Simulation summary

compound, space group, system, functional, remark, result, experiment
KLi6BiO6, "R-3m, #166", -, r²SCAN, -, "u_rms,∥c(K, 298 K) 0.151 Å; rms displacement of K perpendicular to c at 298 K 0.126 Å; u_rms,∥c(Li, 298 K) 0.094 Å; rms displacement of Li perpendicular to c at 298 K 0.102 Å; u_rms,∥c(Bi, 298 K) 0.059 Å; rms displacement of Bi perpendicular to c at 298 K 0.065 Å", -
Ba2Gd(BO3)2Cl, "P21/m, #11", -, r²SCAN, -, "rms displacement u_rms of Ba along [100] at T = 298 K 0.098 Å; Ba rms displacement from equilibrium along b, ⟨u_b²⟩^(1/2), at 298 K 0.102 Å; u_rms,∥c(Ba, 298 K) 0.104 Å; rms displacement u_rms of Gd along [100] at T = 298 K 0.068 Å; Gd rms displacement from equilibrium along b, ⟨u_b²⟩^(1/2), at 298 K 0.069 Å; u_rms,∥c(Gd, 298 K) 0.084 Å", -
MnCr2TeO8, "Cmmm, #65", for T = 300 K, r2SCAN+U, -, frequency at which the normalised accumulated lattice thermal conductivity reaches 50% 108 1/cm; frequency at which the normalised accumulated lattice thermal conductivity reaches 90% 260 1/cm, -
Sr2AuP, "P21/m, #11", n-type conduction, HSE06 + SOC, -, Seebeck coefficient at 600 K and a carrier concentration of 1e+18 cm⁻³ -552 uV/K; Seebeck coefficient at 600 K and a carrier concentration of 1e+19 cm⁻³ -355 uV/K; Seebeck coefficient at 600 K and a carrier concentration of 1e+20 cm⁻³ -170 uV/K; Seebeck coefficient at 600 K and a carrier concentration of 1e+21 cm⁻³ -81 uV/K, -
MnSbO4, "Cmmm, #65", -, r2SCAN+U, -, calculated smallest valence-to-conduction band separation at the same k-point 1.99 eV; calculated band gap with SOC 1.90 eV, -
Ca3MoO6, "P21/c, #14", -, r²SCAN, -, electron Fröhlich parameter α_e 3.25; polaron binding energy E_pol (electron) 234 meV; effective mass of the electron polaron 2.7 mₑ; hole Fröhlich coupling constant 6.62; mean longitudinal optical phonon energy 69 meV, -
rock-salt CsBr, Fm-3m, holes, HSE06 + SOC, -, Seebeck coefficient at room temperature and a carrier concentration of 1e+18 cm⁻³ 755 uV/K; Seebeck coefficient at room temperature and a carrier concentration of 1e+19 cm⁻³ 556 uV/K; Seebeck coefficient at room temperature and a carrier concentration of 1e+20 cm⁻³ 358 uV/K; Seebeck coefficient at room temperature and a carrier concentration of 1e+21 cm⁻³ 165 uV/K, -
K2ZnTe2, "Ibam, #72", -, r2SCAN+rVV10, -, vibrational Helmholtz free energy at 50 K 18 meV per atom; vibrational Helmholtz free energy at 100 K 10 meV per atom; vibrational Helmholtz free energy at 200 K -19 meV per atom; vibrational Helmholtz free energy at 298 K -61 meV per atom; vibrational Helmholtz free energy at 600 K -232 meV per atom; vibrational Helmholtz free energy at 1000 K -519 meV per atom, -
SrGaH5, "Pnma, #62", -, r²SCAN, -, electron Fröhlich parameter α_e 2.48; polaron binding energy E_pol (electron) 160 meV; effective mass of the electron polaron 1.3 mₑ; hole Fröhlich coupling constant 5.53; mean longitudinal optical phonon energy 61 meV, -
Nd3RuO7, "Amm2, #38", -, r²SCAN, -, "rms displacement u_rms of Nd along [100] at T = 298 K 0.071 Å; Nd rms displacement from equilibrium along b, ⟨u_b²⟩^(1/2), at 298 K 0.071 Å; u_rms,∥c(Nd, 298 K) 0.114 Å; rms displacement u_rms of Ru along [100] at T = 298 K 0.054 Å; Ru rms displacement from equilibrium along b, ⟨u_b²⟩^(1/2), at 298 K 0.055 Å; u_rms,∥c(Ru, 298 K) 0.092 Å", -
Na2C6O4Br2·4H2O, P-1, electrons, r2SCAN + SOC, "The undoped crystal's own electrons and holes change the coefficient by 10 μV/K or more up to 10¹⁸ per cm³ at 900 K, and the second set's often at heavier doping and lower temperature too. Those values hang on the gap, and on giving electrons and holes the same relaxation time. r2SCAN usually makes a gap too narrow. HSE06 gives these bands a gap of 2.34 eV; The electrons are so heavy that they may hop rather than move in bands, which the calculation assumes", Seebeck coefficient at 900 K and a carrier concentration of 1e+18 cm⁻³ -621 uV/K; Seebeck coefficient at 900 K and a carrier concentration of 1e+19 cm⁻³ -544 uV/K; Seebeck coefficient at 900 K and a carrier concentration of 1e+20 cm⁻³ -346 uV/K; Seebeck coefficient at 900 K and a carrier concentration of 1e+21 cm⁻³ -137 uV/K, -
MgZnSe2, "P3m1, #156", -, r²SCAN, -, upper bound on the polarization switching barrier 189 meV per atom; polar double-well depth (upper bound) 89.5 meV per atom; upper limit on the intrinsic ferroelectric switching field E_sw 27.7 MV/cm; total-energy difference E(nonpolar reference) − E(polar) 189 meV per atom, -
zinc diphosphide, "Pna21, #33", positive charge carriers (holes), HSE06 + SOC, -, Seebeck coefficient at 600 K and a carrier concentration of 1e+18 cm⁻³ 701 uV/K; Seebeck coefficient at 600 K and a carrier concentration of 1e+19 cm⁻³ 504 uV/K; Seebeck coefficient at 600 K and a carrier concentration of 1e+20 cm⁻³ 312 uV/K; Seebeck coefficient at 600 K and a carrier concentration of 1e+21 cm⁻³ 153 uV/K, -
Pt2Ge3, "Pnma, #62", "Ge 3d, reference: germanium, in space group 227", r²SCAN, -, XPS binding energy referenced to E_F 29.03 eV; ΔBE -0.33 eV; initial-state CLS 0.01 eV; final-state part of the XPS binding energy shift -0.33 eV, -
LaNb3O9, "C2, #5", -, r²SCAN, signs depend on the cell's orientation, electro-optic coefficient r52 1.70 pm/V; electro-optic coefficient r41 -1.35 pm/V, -
SbAs3Se6, "P21/m, #11", -, r2SCAN and r2SCAN+rVV10, -, low-frequency dielectric constant 70.3, -
Mg2Ni2Ta2O9, "P-3c1, #165", for T = 300 K, r2SCAN+U, -, phonon thermal conductivity in the a direction inside one 100 nm grain 4.7 W/mK; lattice thermal conductivity κ_L of an individual 100 nm crystallite along the b axis 4.7 W/mK; κ_L along c in a single 100 nm grain 3.9 W/mK, -
cubic barium chloride, "Fm-3m, #225", -, r2SCAN+rVV10, -, calculated bandgap 5.98 eV, -
CaMn2As2, "P-3m1, #164", for T = 600 K, r²SCAN, -, frequency at which the normalised accumulated lattice thermal conductivity for 100 nm crystallites reaches 50% 78 1/cm; frequency at which the normalised accumulated lattice thermal conductivity for 100 nm crystallites reaches 90% 153 1/cm, -
orthorhombic-I zirconium oxide, -, -, HSE, -, clamped-ion dielectric permittivity ε(∞) 4.73; index of refraction 2.18; birefringence magnitude 0.060; reflectance in the transparent region below the gap 0.137; α_el 4.49 Å³ per formula unit, "ZrO2 (baddeleyite, P21/c): size of the birefringence 0.07 (greatest minus least index); ZrO2 (phase not stated): electronic permittivity 4.8 (from refractive index squared), refractive index 2.1 (at 633 nm)"
Y3Pd20P6, "Fm-3m, #225", -, r²SCAN, -, phonon energy ħω below which 50% of the resistivity ρ(77 K) arises 8.9 meV, -
hafnium dioxide, "Pbca, #61", -, r²SCAN, -, "rms displacement u_rms of Hf along [100] at T = 298 K 0.051 Å; Hf rms displacement from equilibrium along b, ⟨u_b²⟩^(1/2), at 298 K 0.052 Å; u_rms,∥c(Hf, 298 K) 0.052 Å; rms displacement u_rms of O along [100] at T = 298 K 0.072 Å; O rms displacement from equilibrium along b, ⟨u_b²⟩^(1/2), at 298 K 0.071 Å; u_rms,∥c(O, 298 K) 0.066 Å", -
Cs2ThCl6, P-3m1, -, r2SCAN+rVV10, -, mean onsite force constant of the cesium atoms 21 N/m; mean onsite force constant of the thorium atoms 252 N/m; mean onsite force constant of the chlorine atoms 58 N/m, -
Mg3Pt2Au, "P4/mmm, #123", -, r²SCAN, -, phonon energy ħω below which 50% of the resistivity ρ(77 K) arises 7.5 meV, -
ScSeS, "P-1, #2", -, r²SCAN, -, energy above the ground-state hull 67 meV per atom; cohesive energy (E_coh) 4.87 eV per atom; ρ 4.02 g/cc, -
Nb2BN, "Cmcm, #63", -, r²SCAN, -, "a-axis plasma energy 5.8 eV; b-axis plasma energy 3.1 eV; ħω_p,c 5.0 eV", -
antifluorite lithium selenide, -, -, r²SCAN, -, maximum phonon frequency 467 1/cm; maximum longitudinal phonon frequency at the Gamma point 389 1/cm; centroid of the phonon DOS 252 1/cm; equivalent Debye temperature for the first phonon frequency moment 484 K; width of the widest forbidden frequency range between phonon bands 82 1/cm; vibrational zero-point energy 47.0 meV per atom, -
MgGa2Se4, I-4, -, r2SCAN and r2SCAN+rVV10, -, clamped-ion dielectric permittivity ε(∞) 5.91; ionic dielectric constant 2.80; index of refraction 2.43; birefringence magnitude 0.064; reflectance in the transparent region below the gap 0.174; α_el 26.0 Å³ per formula unit, "size of the birefringence 0.048 (at 546 nm, polarizing microscope with Berek compensator)"
RbLiSe, "P4/nmm, #129", -, r2SCAN+rVV10, -, maximum phonon frequency 380 1/cm; maximum longitudinal phonon frequency at the Gamma point 380 1/cm; centroid of the phonon DOS 162 1/cm; equivalent Debye temperature for the first phonon frequency moment 312 K; width of the widest forbidden frequency range between phonon bands 112 1/cm; vibrational zero-point energy 30.2 meV per atom, -
calcium zirconium oxide, "R-3, #148", -, r²SCAN, -, heat of formation -3.58 eV per atom, "CaZrO3 (perovskite, Pnma): formation enthalpy -1766.9 kJ/mol, or -3.6625 eV/atom (298.15 K)"
Sc2PdCuGa4, "Amm2, #38", -, r²SCAN, -, "a-axis plasma energy 2.4 eV; b-axis plasma energy 3.8 eV; ħω_p,c 3.7 eV", -
MgZrPt2Sb2, "I-42d, #122", -, r²SCAN, -, vibrational Helmholtz free energy at 50 K 28 meV per atom; vibrational Helmholtz free energy at 100 K 24 meV per atom; vibrational Helmholtz free energy at 200 K 3 meV per atom; vibrational Helmholtz free energy at 298 K -28 meV per atom; vibrational Helmholtz free energy at 600 K -168 meV per atom; vibrational Helmholtz free energy at 1000 K -414 meV per atom, -